DFT results

Compound, Symmetry, Case, observed, Functional, Remark, Result
orthorhombic Ag6GaBi, Pmm2, -0.75% equibiaxial strain in (001), -, DFT-PBE, -, first-shell Ga bond distance (max.) 3.141 angstrom; strain perpendicular to the (001) plane 0.902 %
trigonal BAl2As3, P3m1, -, -, PET-MAD-S 1.6 (machine-learned potential), -, volume per atom 20 A^3/atom
rhombohedral ordered In0.25Ga0.5Al0.25As, R3m, -, -, DFT-PBEsol, -, volume per atom 24 A^3/atom
TiSnS2Se2, -, 2D sheet, -, DFT-PBE, -, work function Φ 6.0 eV
tetragonal SrMnPbBi, I4/mmm, -, -, MACE-MPA-0 (machine-learned potential), not the ground state, bulk modulus B 30 GPa
1T-SnSSe, -, under an applied pressure of 4 GPa, -, PBE+D3(BJ), doubtful, mean electronic dielectric constant ε_∞ 12.69
cubic CaRuO3, Pm-3m, -, -, SevenNet-0 (machine-learned potential), -, polycrystalline shear modulus in the Voigt-Reuss-Hill approximation 40.94 GPa; VRH-averaged elastic modulus E 113.8 GPa; elastic stiffness c11 221.9 GPa; elastic stiffness c12 148.1 GPa; elastic stiffness c44 43.86 GPa; Poisson's ratio from the Hill-averaged bulk and shear moduli 0.390
hexagonal MoSSe, P6_3mc, -, -, DFT-r2SCAN, doubtful: it includes the strain energy of another functional's geometry, heat of formation -0.9 eV atom⁻¹
monoclinic GeSi2O6, C2, -, -, DFT-PBEsol, -, electron band mass 0.54 mₑ
InAlPBi, R3m, on the lattice of InAlPSb, -, DFT-PBEsol, -, lowest optical phonon frequency at Γ (imaginary shown as negative) 36.54 cm-1
tetragonal ordered FeSe0.25Te0.75, P4mm, "ε_[100] = -4.5%, uniaxial", -, PBE+D3(BJ), -, mean density of states in a window of roughly ±0.2 eV centred on E_F 0.646 states/eV per atom; spin polarization near the Fermi level 18.26 %; maximum atom-resolved spin moment 2.082 Bohr magnetons; E(ε) − E(0) 6.927 meV atom⁻¹; applied uniaxial stress (σ > 0 for tension) -2.367 GPa
monoclinic In3B3N5As, Cm, -, -, DFT-PBE, doubtful: it includes the strain energy of another functional's geometry, heat of formation 0.2 eV atom⁻¹
hexagonal MgHfHg6, P-6m2, -, -, PET-MAD-S 1.6 (machine-learned potential), -, volume per atom 22 A^3/atom
rhombohedral ordered MgSi0.5Ge0.5O3, R3, +1.5% equibiaxial strain in (0001), -, PBE0@PBE, -, calculated band gap 7.2 eV
orthorhombic ordered GeTe0.5Se0.5, Pmc2_1, +1.2% equibiaxial strain in (001), -, rVV10, -, calculated minimum vertical band gap 0.627 eV
W2Mo2GeSi7, P4mm, -2.4% biaxial strain in the (001) plane, -, DFT-PBEsol, -, calculated band gap 0.0 eV
hexagonal SnO2, P6_222, -, SnO2 (P42/mnm): volume 11.92 Å³/atom (diffraction), DFT-PBE, -, volume per atom 23 A^3/atom
InSe, I4/mcm, -3% uniaxial strain along [001], "unstrained InSe (phase not stated): density 5560 kg/m³, or 5.56 g/cm³", DFT-r2SCAN, -, cell parameter a 8.220 angstrom; lattice constant c 6.618 angstrom; crystal density 5.757 g/cm³; average nearest-neighbor distance 2.785 angstrom; shortest In–X distance (X in the first shell) 2.611 angstrom; first-shell In bond distance (max.) 3.460 angstrom
GeTi3O8, C2/m, -, -, DFT-r2SCAN, -, volume per atom 10 A^3/atom
cubic TiV4Mo, F-43m, -, -, PET-OMAD-S (machine-learned potential), without LO-TO splitting, highest Γ-point phonon frequency 402 cm-1
hexagonal HfSiC2, P6_3mc, -, -, SevenNet-l3i5 (machine-learned potential), -, volume per atom 14 A^3/atom
orthorhombic ordered Al0.75Ga0.25Sb0.5As0.5, Cmm2, +3.6% equibiaxial strain in (001), -, DFT-PBE, doubtful: the gap is so narrow that the bands may be inverted, electron band mass 0.12 mₑ
Zn3SiS, P3m1, -, -, DFT-r2SCAN, -, mean density of states in a window of roughly ±0.2 eV centred on E_F 0.145 states/eV per atom
tetragonal ScNbO4, P-4m2, under an applied pressure of 4 GPa, -, MACE-MPA-0 (machine-learned potential), -, volume per atom 11 A^3/atom